First-principles data

Q: What does PBE give for KSbS2 in R-3m (remark: doubtful)?
A: The hole effective mass (harmonic mean over directions) is 1.438 mₑ.

Q: What does LDA give for Pt3Hg in Pm-3m (+1.6% biaxial strain in the (111) plane, other dimensions held)?
A: The lowest zone-center optical phonon frequency (negative if imaginary) is 93.79 1/cm.

Task: estimate the PBE result for the Hf-Pt-Sn compound HfPtSn in F-43m.
Answer: lowest zone-center optical phonon frequency (negative if imaginary) 146.5 1/cm

Q: What does r2SCAN give for lithium sulfide in Pn-3m?
A: The calculated density is 1.076 g/cm³, the average nearest-neighbor distance is 2.258 angstrom, the unit-cell parameter a is 5.214 angstrom and the average Li-site bond length (2 nearest neighbors) is 2.258 angstrom.
As measured, Li2S (Fm-3m) has a density of 1.66 g/cm³.

Q: What does PBEsol give for NiSi3P4 in I-42m ((110)-plane biaxial strain: +1.5%)?
A: The V/N is 18 Å3/atom.
As measured, unstrained NiSi3P4 (I-42m) has a volume of 17.22 Å³/atom (diffraction).

Q: What does WC give for zinc-blende InP in F-43m (+1% uniaxial strain along [111])?
A: The hole effective mass (harmonic mean over directions) is 0.102 mₑ.
Experimentally, unstrained InP (F-43m) has a hole mass of 0.64 m_e.

Task: estimate the GFN1-xTB (tight binding) result for ordered InP0.625As0.375 in Pm.
Answer: bulk modulus B 62 GPa

Q: What does EAM (force field) give for the Ni-Ag-Cu compound NiAgCu2 in P2/m?
A: The V/N is 13 Å3/atom.